Li6Sn5Al (space group P3m1)
functional: DFT (PBE)
formation energy: -0.24 eV atom⁻¹

AlNbTiC (space group P-3m1), (0001) plane strained biaxially by +1.5%
functional: PW91
density of states within about 0.2 eV of the Fermi energy: 0.332 states/eV per atom

AlIn5As6 (space group P3m1), (0001) plane strained biaxially by -0.75%
functional: PET-MAD-S 1.6+D3(BJ) (machine-learned potential)
volume: 26.7 Å³ per atom

CdBa3F8 (space group Pm-3m)
functional: HSE06@PBE
computed minimum direct band gap: 6.841 eV

InSc3BN5 (space group I4mm)
functional: DFT (PBEsol)
formation energy: -0.90 eV atom⁻¹

TaLi2PO6 (space group P4/m)
functional: MACE-MPA-0+D3(BJ) (machine-learned potential)
lowest Γ-point phonon frequency excluding acoustic modes (imaginary reported as negative): -506.8 cm-1

WSi3O8 (space group Cmmm)
functional: DFT (PBE)
density of states within about 0.4 eV of the Fermi energy: 0.324 states/eV per atom

H4FeO2Cl2 (space group C2/m)
functional: HSEsol
net spin moment: 0.44 μB/atom
measured: saturation moment per atom 0.4722 μB (in a saturating field, 4 K, static-field magnetization)

iridium dioxide (IrO2) (space group P42/mnm), +1.5% equibiaxial strain in (001), other strain components zero
functional: DFT (PBEsol)
density of states within about 0.2 eV of the Fermi energy: 0.505 states/eV per atom
E(ε) − E(0): 8.281 meV per atom
average in-plane normal stress (+ tensile, − compressive): 8.523 GPa

CsNaCd8Sb6 (space group Pmmm)
functional: DFT (PBE)
density of states within about 0.4 eV of the Fermi energy: 0.173 states/eV per atom

Cu3Ni3Ge2 (space group R3m), 3 GPa
functional: DFT-LDA
volume: 11.1 Å³ per atom

Zn2HgBeTe4 (space group C2)
functional: DFT (PBEsol)
formation energy: -0.29 eV atom⁻¹

A15 trichromium silicide
functional: DFT (PBEsol)
formation energy: -0.40 eV atom⁻¹
measured: formation enthalpy -30 kcal/mol (298 K)

NiCoO2 (space group P2/m), (100) plane strained biaxially by +0.8%
functional: rigid-ion Morse (force field)
remark: doubtful
E(ε) − E(0): 1.307 meV per atom
average in-plane normal stress (+ tensile, − compressive): 2.765 GPa

barium iron tantalate (Ba2FeTaO6) (space group P4/mmm), strained +3% in shear between [001] and [110]
functional: PET-OMat-S (machine-learned potential)
E(ε) − E(0): 3.809 meV per atom
τ_shear: 2.919 GPa

HgCd4Se2Te3 (space group Imm2), (100) plane strained biaxially by +1%
functional: Stillinger-Weber (force field)
E(ε) − E(0): 1.605 meV per atom
average in-plane normal stress (+ tensile, − compressive): 0.822 GPa

GaAlSeS (space group P3m1), +1.2% biaxial strain in the (0001) plane
functional: PBE+D3(BJ)
total (electronic + ionic) dielectric constant: 8.9

In3B5N8 (space group C2)
functional: PET-OMat-S (machine-learned potential)
remark: without LO-TO splitting
highest phonon wavenumber at q = 0 (without LO–TO splitting): 1219 cm-1

Co6WTa (space group P4/mmm)
functional: r2SCAN meta-GGA
density of states within about 0.2 eV of the Fermi energy: 0.852 states/eV per atom

HfZrTi2Si4 (space group Pmmm), at 20 GPa
functional: DFT (PBEsol)
volume: 13.9 Å³ per atom

Al2Ag2Sr (space group I4/mmm)
functional: PET-OMAD-S (machine-learned potential)
formation energy: -0.25 eV atom⁻¹

Cu3Ru5 (space group Im-3m), 4 GPa
functional: DFT (PBEsol)
density of states within about 0.2 eV of the Fermi energy: 1.480 states/eV per atom
spin polarisation near the Fermi level: 48.20 %
largest local spin magnetic moment μ_spin: 1.142 Bohr magnetons

YZnPO (space group R-3m)
functional: DFT (PBEsol)
cell parameter a: 3.848 Å
c: 29.99 Å
theoretical density: 5.213 g/cc
average nearest-neighbor distance: 2.295 Å
shortest bond length from Y to its first coordination sphere: 2.237 Å
maximum distance from Y to its first-shell neighbors: 2.290 Å
measured: a = 3.883 Å

HT-clinoenstatite magnesium metasilicate, uniaxially strained by -2% along [001]
functional: DFT (PBE)
computed electronic band gap: 4.57 eV
measured: unstrained MgSiO3 (enstatite, Pbca): band gap 8.8 eV (300 K, normal-incidence specular reflectance)